DFT results

## CuRh2 [P-3m1], on the lattice of IrRh2
hybrid DFT (HSE06) results
density of states within about 0.2 eV of the Fermi level: 0.742 states/eV per atom
mean Fermi velocity: 5.143 10⁵ m/s

## TiVAl6 intermetallic [P4/mmm, No. 123]
DFT-PBEsol results
density of states within about 0.2 eV of the Fermi level: 0.350 states/eV per atom

## HgMg4SSe4 [R3m]
DFT (LDA) results
hole mass (harmonic mean over directions): 0.268 m_e

## chalcopyrite copper gallium telluride, +0.75% uniaxial strain along [001]
RS-DDH results
computed smallest direct gap: 1.034 eV
lab value: unstrained CuGaTe2 (I-42d): band gap 1.24 eV (at about 300 K)

## lithium silver gallium sulfide (LiAgGa2S4) [I-4, No. 82]
DD-r²SCANH results
computed band gap: 3.77 eV

## CaZn2Ga3 intermetallic [P6/mmm, No. 191]
hybrid DFT (HSE06) results
lowest optical phonon at the zone centre (negative if imaginary): 46.13 cm⁻¹

## rubidium calcium thorium oxide (Rb2CaThO4) [P2/m, No. 10]
DFT-PBEsol results
lowest optical phonon at the zone centre (negative if imaginary): 52.25 cm⁻¹
mean electronic relative permittivity: 3.617
long-wavelength refractive index (mean over directions): 1.902

## barium calcium aluminum arsenide (Ba2CaAl2As4) [C2/m, No. 12]
DFT-PBEsol results
bulk modulus: 45 GPa

## CaSn2Se3 [Immm], +2.25% shear strain between [001] and [010]
hybrid DFT (HSE06) results
remark: doubtful: the cells may differ in a second way, such as a distortion that only some of them made, so their differences needn't come from the stated change
lowest optical phonon at the zone centre (negative if imaginary): 32.43 cm⁻¹

## GaInPSb [Pmm2, No. 25], on the lattice of InGaAsSb
hybrid DFT (HSE06) results
computed band gap: 0.28 eV

## silver tantalate [C2/m, No. 12], +1.6% biaxial strain in the (010) plane, other dimensions held
HISS results
computed band gap: 3.91 eV

## gamma-GaSe [R3m], +0.8% uniaxial strain along [11-20]
HSE06+D3 results
remark: without LO-TO splitting
highest zone-center phonon frequency: 311 cm-1
lab value: unstrained GaSe (γ, R3m): highest zone-centre phonon 307.4 cm⁻¹ (single crystal, 298 K, A1 mode, Raman scattering)

## cadmium mercury manganese sulfide (Cd2HgMnS4) [R3m, No. 160]
DFT (r2SCAN) results
remark: not the ground state
formation energy: -0.71 eV/atom

## Sc2Cd intermetallic [P6_3/mmc, No. 194]
vdW-DF-cx results
density of states within about 0.2 eV of the Fermi level: 0.819 states/eV per atom

## AlInNa2Se2S2 [C2, No. 5]
DFT (LDA) results
computed band gap: 2.15 eV

## zirconium tantalum silicide (ZrTaSi) [I4/mmm, No. 139]
HSEsol results
density of states within about 0.4 eV of the Fermi level: 0.391 states/eV per atom

## ZnAu2Al [P4/mmm]
DFT (r2SCAN) results
formation energy: -0.25 eV/atom

## Sr2Sc2O5 [C2/m]
PET-OMat-S (machine-learned potential) results
lowest optical phonon at the zone centre (negative if imaginary): 104.3 cm⁻¹
mean lattice thermal conductivity at 300 K: 3.688 W/(m K)
mean lattice thermal conductivity at 300 K with a single isotope of each element: 3.690 W/(m K)

## Ta2GaC [R-3m]
PET-MAD-S 1.6 (machine-learned potential) results
lowest optical phonon at the zone centre (negative if imaginary): 96.99 cm⁻¹

## Sr5AsP7 [Cm, No. 8]
r²SCAN+D4 results
remark: doubtful: it includes the strain energy of another functional's geometry
formation energy: -1.05 eV/atom

## rhodium gallium sulfide (RhGaS) [Pmn2_1, No. 31], -1% uniaxial strain along [010]
DFT-PBEsol results
volume: 15.7 Å³/atom

## MgHgBeS3 [Imm2]
hybrid DFT (HSE06) results
longest distance from Hg to its first shell of neighbours: 2.536 Å

## Al2Ag2STeSe2 [C2, No. 5], +1% biaxial strain in the (001) plane, other dimensions held
PET-OMAD-S (machine-learned potential) results
energy relative to the unstrained cell: 1.877 meV/atom
mean in-plane stress, positive in tension: 1.205 GPa

## gold cobalt nickel oxide (Au3Co2NiO6) [C2/m, No. 12]
PBEsol+SOC results
remark: not the ground state
density of states within about 0.4 eV of the Fermi level: 0.445 states/eV per atom
largest spin moment on one atom: 0.959 μB
largest orbital moment on one atom, in size: 0.078 μB

## Al3PAsSb [P3m1, No. 156]
PET-OMAD-S (machine-learned potential) results
remark: without LO-TO splitting
highest zone-center phonon frequency: 415 cm-1

## silica [C2/m, No. 12]
DFT-PBEsol results
mean electronic relative permittivity: 3.367
long-wavelength refractive index (mean over directions): 1.835
lab value: SiO2 (amorphous): electronic permittivity 2.15 (high-frequency dielectric constant), refractive index 1.46 (glass)

## magnesium selenide [P4_2/mnm, No. 136]
r²SCAN+D3(BJ) results
lowest optical phonon at the zone centre (negative if imaginary): 22.01 cm⁻¹
long-wavelength refractive index (mean over directions): 2.020
birefringence (extraordinary less ordinary index): -0.003
lab value: MgSe (phase not stated): refractive index 2.42 (at 589 nm)

## lanthanum copper oxide (La2CuO2) [I4/mmm, No. 139]
mBEEF results
formation energy: -2.51 eV/atom

## magnesium titanate [Cmcm, No. 63], on the lattice of MgSiO3
MACE-MPA-0 (machine-learned potential) results
remark: without LO-TO splitting
highest zone-center phonon frequency: 893 cm-1
lab value: unstrained MgTiO3 (R-3): highest zone-centre phonon 714 cm⁻¹ (powder, 293 K, Raman spectroscopy)

## W4Pd intermetallic [Fmmm, No. 69]
hybrid DFT (HSE06) results
computed band gap: 0.00 eV

## ScZrRuRh intermetallic [P4mm, No. 99]
MACE-MPA-0 (machine-learned potential) results
volume: 17.2 Å³/atom

## Ta2WMo2 intermetallic [I4mm, No. 107]
PET-OMat-S (machine-learned potential) results
shear modulus (Hill average): 85.11 GPa
Young's modulus (Hill average): 228.1 GPa
elastic constant C11: 387.5 GPa
elastic constant C12: 164.8 GPa
elastic constant C13: 163.3 GPa
elastic constant C33: 381.1 GPa